- ordered In0.5Ga0.5S, freestanding sheet, in-plane strain: -1%, biaxial: PET-MAD-S 1.6 (machine-learned potential) minimum optical phonon frequency ω_min at the Γ point (imaginary modes negative) 53.92 1/cm
- Sn3ZnO4 (Pmm2): MACE-MPA-0+D3(BJ) (machine-learned potential) minimum optical phonon frequency ω_min at the Γ point (imaginary modes negative) 61.94 1/cm
- Ni6CoMn (P4/mmm): optB88-vdW (remark: doubtful: it includes the strain energy of another functional's geometry) formation enthalpy -0.03 eV atom⁻¹
- Sn2ZnGeO4 (Cm), -2.4% equibiaxial strain in (100): DFT-PBE mean atomic volume 16.3 Å³/atom
- ordered Hf0.5Zr0.5O2 (Pc), -1% equibiaxial strain in (001): DFT-r2SCAN (remark: doubtful) conduction-band effective mass 2.06 m_0
- mixed-valence perovskite AuCsBr3: DFT-r2SCAN mass per unit volume 5.406 g/cm³, ⟨d_NN⟩ 2.763 angstrom, lattice parameter a 7.806 angstrom, unit cell dimension c 11.49 angstrom, mean first-shell distance at the Br site 2.474 angstrom; vs experiment: a = 7.787 Å (tetragonal distorted perovskite, single crystal, 298 K, single-crystal X-ray diffraction)
- MoCr2O9 (Cmmm): PW91 calculated band gap 0.00 eV
- PbSi7C8 (P3m1): DFT (LDA) (remark: doubtful: it includes the strain energy of another functional's geometry) formation enthalpy 0.08 eV atom⁻¹
- MgCdSSe (P3m1), +1.5% biaxial (11-20) strain at constant perpendicular cell length: DFT-PBE conduction-band effective mass 0.16 m_0
- PtTiCa2O6 (C2/m): PET-OMat-S (machine-learned potential) mean atomic volume 11.6 Å³/atom
- Ti2HfPb3O9 (P4mm): LDA+U directionally averaged hole effective mass (harmonic mean) 0.480 m_0
- GaInAl2N4 (P4/mmm), at 8 GPa: AM05 conduction-band effective mass 0.27 m_0
- BiHg2 (P6/mmm): DFT-PBE mass per unit volume 12.05 g/cm³, ⟨d_NN⟩ 3.187 angstrom, lattice parameter a 5.515 angstrom, unit cell dimension c 3.192 angstrom, avg. NN distance at the Hg site (11 neighbors) 3.391 angstrom
- zirconium ditelluride (ZrTe2), freestanding sheet: LDA (VWN) DOS within ~0.2 eV of E_F 0.343 states/eV per atom
- GeBiSb3Se7 (P3m1): rVV10 mass per unit volume 5.978 g/cm³, ⟨d_NN⟩ 2.884 angstrom, lattice parameter a 4.137 angstrom, unit cell dimension c 22.48 angstrom, mean first-shell distance at the Se site 2.953 angstrom
- stannite-type SnHgCu2Se4: DFT-PBEsol T_m 704.4 K; vs experiment: melting point = 708 °C, or 981 K (tetragonal, congruent)